Simulation summary

Within PBEsol, Ir4ZnAl3 (Im-3m, #229) is found to have a density of 14.24 g/cm³ and a states at Fermi level of 0.15 per eV per atom.
NaI·2H2O (P-1, #2) was studied in r2SCAN+rVV10, where its volume equals 14.8 Å³/atom. When it is measured, the volume is 15.19 Å³/atom (100 K, diffraction).
Within r2SCAN, cadmium silicon phosphide (Pna21, #33) is found to have an energy of formation of -0.29 eV/atom. Experiment gives CdSiP2 (I-42d) a formation enthalpy of -108.8 kJ/mol.
Within r2SCAN, RbF2 (I4/mmm, #139) is found to have a change of the mean refractive index with pressure of 28.95 10⁻³ per GPa, a largest acousto-optic figure of merit for longitudinal sound of 63.12 10⁻¹⁵ s³/kg and a largest Brillouin figure n⁷p²/ρv of 817.7 10⁻⁹ m² s/kg.
TaSbO4 (C2/c, #15) was studied in HSE06, where its calculated least direct gap equals 3.80 eV, its density equals 7.66 g/cm³ and its energy above competing phases equals 124 meV/atom. Experimentally, TaSbO4 (stibiotantalite, Pna21) has a density of 7.583 g/cm³ (synthetic, calculated from X-ray cell). Experimentally, TaSbO4 (Pna21) has a band gap of 3.7 eV (powder, diffuse reflectance).
Within a calculation of effective masses (r2SCAN on HSE06's structure, without spin-orbit coupling), NaInS2 (R-3m, #166) is found to have a hole mass in the lightest direction of 0.67 mₑ, a hole mass in the heaviest direction of 6.08 mₑ, a holes' distance to the next band at their edge of 0.65 eV, a least vertical distance from the electrons' band to the next, near its edge, in r2SCAN of 2.50 eV and a holes' least distance to the next band, among the states near their edge of 0.00 eV.
Sr2GeTe (Cmcm, #63) was studied in r2SCAN, where its density equals 4.63 g/cm³, its energy above competing phases equals 55 meV/atom, its cohesive energy equals 3.76 eV/atom and its states at Fermi level equals 0.10 per eV per atom.
Within linear response in PBEsol, CoRuAl2 (Fm-3m, #225) is found to have an electron-phonon coupling λ of 0.17.
potassium bisulfide (R3m, #160) was studied in LDA, where its depth of absorption at 30.4 nm by TDDFT equals 71.9 nm, its depth of absorption at 58.4 nm by TDDFT equals 15.2 nm, its reflectance at 30.4 nm by TDDFT equals 0.41 %, its reflectance at 58.4 nm by TDDFT equals 3.0 % and its depth of absorption at 30.4 nm over that at 58.4 nm equals 4.7.
Within HSE06, BaMnSbF (P4/nmm, #129) is found to have a calculated band gap of 1.54 eV.
ZrAgAl (F-43m, #216) was studied in r2SCAN, where its energy of formation equals -0.13 eV/atom.
Rb2BiPaO6 (Fm-3m, #225) was studied in r2SCAN+rVV10, where its net moment equals 0.00 μB/atom.
Within r2SCAN, Zn3Si2S3 (R3m) is found to have an electronic permittivity of 7.90, a lowest optical vibration at Γ of 54 cm⁻¹, a highest vibration at Γ, with the longitudinal shift of 528 cm⁻¹ and a polar coupling factor 1/ε∞ − 1/ε0 of 0.0489.
CsBrClF (Cm, #8) was studied in r2SCAN+rVV10, where its shear modulus equals 4.5 GPa and its Young's modulus equals 12.3 GPa.
LiPaN2 (R-3m) was studied in optB86b-vdW, where its net moment equals 0.00 μB/atom.
calcium perrhenate (P-3m1, #164) (no spin) was studied in r2SCAN, where its density equals 4.38 g/cm³ and its cohesive energy equals 5.79 eV/atom. In experiments on CaRe2O8 (phase not stated), the density is 4.94 g/cm³.